Q: What does r2SCAN+rVV10 give for LiC3I (P-3)?
A: The formation enthalpy is -0.52 eV atom⁻¹.

Q: What does r2SCAN+U give for tetragonal KSrCrF6 (I-4, #82)?
A: The average volume per atom is 14.4 Å3/atom.

Experimentally, LiAsO3 (R-3) has a volume of 9.48 Å³/atom (diffraction).
Task: estimate the r²SCAN result for ilmenite-type lithium metaarsenate (R-3, #148).
Answer: average volume per atom 9.5 Å3/atom

Q: What does GGA-PBE give for orthorhombic silver ferrite (Pna2_1, #33)?
A: The maximum on-site magnetic moment is 3.25 μ_B, the spontaneous magnetization is 0.00 T and the energy of the lowest non-ferromagnetic order relative to the ferromagnetic state is -548.5 meV per magnetic atom.

Q: What does DFT (HSE06) give for tetragonal RbLiMnO2 (P-4m2, #115) (start: HSE06)?
A: The bandgap of the HSE06 calculation used as input to G0W0 is 1.44 eV.

Task: estimate the r2SCAN, on the structure from r2SCAN, of the electrons alone result for rhombohedral magnesium cyanamide (R-3m, #166).
Answer: refractive index from the r2SCAN meta-GGA 1.792 and birefringence calculated with r²SCAN 0.506

Q: What does DD-r2SCANH give for monoclinic Mg3Sc2Si3O12 (P2_1/c, #14)?
A: The DD-r²SCANH direct–fundamental gap difference Eg,dir − Eg is 0.00 eV.

Q: What does Slack's formula on r2SCAN's elastic constants give for cubic magnesium hexafluorozirconate (Fm-3m, #225)?
A: The κL (Slack, 300 K) is 5.8 W m-1 K-1.

Q: What does r²SCAN give for monoclinic K2MoO3S (C2/m, #12)?
A: The formation enthalpy is -2.00 eV atom⁻¹.

In experiments on MnNiSb (F-43m), the density is 7530 kg/m³ (C1_b half-Heusler).
Task: estimate the GGA-PBE result for half-Heusler MnNiSb (F-43m).
Answer: density 7.58 g/cc, decomposition energy (negative if stable) -4 meV per atom, E_coh per atom 3.96 eV atom⁻¹ and total DOS at the Fermi energy 0.25 per eV per atom

Experiment gives As2O3 (P21/c) a density of 4.02 g/cm³ (monoclinic (claudetite II)).
Q: What does r2SCAN+D4 give for claudetite I (arsenic(III) oxide)?
A: The density is 4.33 g/cc and the decomposition energy (negative if stable) is 44 meV per atom.

When AgF (Fm-3m) is measured, the smallest direct gap is 4.63 eV (single crystal, direct transition at zone centre).
Task: estimate the r²SCAN result for AgF (F-43m).
Answer: calculated smallest direct gap 0.41 eV

Experiment gives LaCoO3 (Pm-3m) a volume of 11.15 Å³/atom (diffraction).
Task: estimate the r2SCAN+U result for orthorhombic lanthanum cobaltite (Pnma, #62).
Answer: average volume per atom 11.9 Å3/atom

Q: What does GGA-PBE give for FeRu (P63/mmc)?
A: The maximum on-site magnetic moment is 2.20 μ_B, the spontaneous magnetization is 0.00 T, the magnitude of the spin polarization at the Fermi level is 0.0 % and the energy of the lowest non-ferromagnetic order relative to the ferromagnetic state is -90 meV per magnetic atom.

Task: estimate the GGA-PBE result for rhombohedral LaBiTe3 (R3m, #160).
Answer: average volume per atom 38.7 Å3/atom

Task: estimate the optB86b-vdW result for orthorhombic PdSi2S5 (Amm2, #38).
Answer: formation enthalpy -0.56 eV atom⁻¹

Q: What does r²SCAN give for ScNiAs (P-62m)?
A: The incompressibility is 135 GPa.

Q: What does r2SCAN+rVV10 with independent particles and HSE06's gap give for LaScSe3 (Pnma) (gap: HSE06, wavelength: 589, thickness: 500)?
A: The IPA optical dielectric constant is 7.75.

Task: estimate the r²SCAN result for monoclinic radium azide (C2/m, #12).
Answer: formation enthalpy -0.17 eV atom⁻¹

Task: estimate the PET-MAD, harmonic (on a structure that the potential relaxed and DFT didn't) result for tetragonal Tl5Cd2F13 (I4/mmm, #139).
Answer: frequency of the softest zone-centre optic mode with a machine-learning interatomic potential (negative when imaginary) -23 cm⁻¹, MLIP highest zone-center phonon frequency without the non-analytical correction 535 cm⁻¹, MLIP-predicted frequency of the softest cell-doubling mode (negative for an unstable mode) -42 cm⁻¹, imaginary soft-mode frequency from an ML potential (most negative value, 0 if none) -42 cm⁻¹ and maximum phonon frequency (machine-learning potential) 535 cm⁻¹

Q: What does r²SCAN give for tetragonal CrSeI (I4_1md, #109)?
A: The average volume per atom is 26.6 Å3/atom.

Q: What does r²SCAN give for Zr2As (I4/mcm)?
A: The net magnetization is 0.00 μB/atom.

Task: estimate the r²SCAN result for orthorhombic TmMn4Ge2 (Cmmm, #65).
Answer: formation enthalpy -0.39 eV atom⁻¹

When MnF2 (rutile, P42/mnm) is measured, the ordered moment is 5 μB (for Mn).
Q: What does r2SCAN+U give for orthorhombic manganese(II) fluoride (Pbcn, #60)?
A: The maximum on-site magnetic moment is 4.23 μ_B and the energy of the lowest non-ferromagnetic order relative to the ferromagnetic state is -18.4 meV per magnetic atom.